Task: estimate the r2SCAN result for bixbyite lanthana.
Answer: volume 18.4 Å³ per atom
Experimentally, it has a volume of 18.62 Å³/atom (diffraction).

Task: estimate the PBEsol result for BaMoP₂O₈ (C2/m, No. 12).
Answer: shortest distance from Ba to its first shell of neighbours 2.791 Å and longest distance from Ba to its first shell of neighbours 3.150 Å

Q: What does PBEsol give for In₃AlP₂As₂ (Cm, No. 8) (+1.5% (100) biaxial strain)?
A: The volume is 25.8 Å³ per atom.

Q: What does LDA give for silicon disulfide (SiS₂) (P3₁21, No. 152)?
A: The lowest optical phonon at the zone centre (negative if imaginary) is 62.51 cm⁻¹.

Q: What does PBEsol give for AuCuSnBi (P3m1, No. 156)?
A: The density of states within about 0.2 eV of the Fermi level is 0.434 states/eV per atom, the Drude plasma energy (mean over directions) is 7.491 eV, the Drude plasma energy (in the basal plane) is 7.902 eV, the Drude plasma energy (along c) is 6.594 eV, the resistivity times mean free path, ρλ (mean over directions) is 9.736 10⁻¹⁶ Ω m² and the resistivity times mean free path, ρλ (in the basal plane) is 8.870 10⁻¹⁶ Ω m².

Task: estimate the PET-OMAD-S (machine-learned potential) result for VTiCN (P4/mmm, No. 123) (uniaxial [001] strain of -2%).
Answer: volume 9.0 Å³ per atom

Task: estimate the HSE06@PBE result for B₂NP (R3m, No. 160) ((0001) plane strained biaxially by +1.5%, remaining dimensions unchanged).
Answer: computed smallest direct gap 2.196 eV

Q: What does r2SCAN+D3(BJ) give for ordered Mg₀.₄Zn₀.₆O (Imm2, No. 44) (-2.25% (001) biaxial strain)?
A: The mean electron mass is 0.28 electron masses.

Q: What does PBEsol give for Zr₂CN (P4/mmm, No. 123)?
A: The lattice constant a is 3.263 Å, the lattice constant c is 4.611 Å, the density is 7.050 g/cm³ and the mean distance to the nearest neighbour is 2.306 Å.

Task: estimate the PBEsol result for NaZnAs (P4/nmm, No. 129).
Answer: volume 20.0 Å³ per atom

Q: What does MACE-MPA-0 (machine-learned potential) give for a 2D sheet of zirconium ditelluride (ZrTe₂)?
A: The mean in-plane Young's modulus of the sheet is 45.11 N/m.

Task: estimate the r2SCAN result for Hf6CN3 (Pm) (-0.75% biaxial strain in the (100) plane).
Answer: volume 13.8 Å³ per atom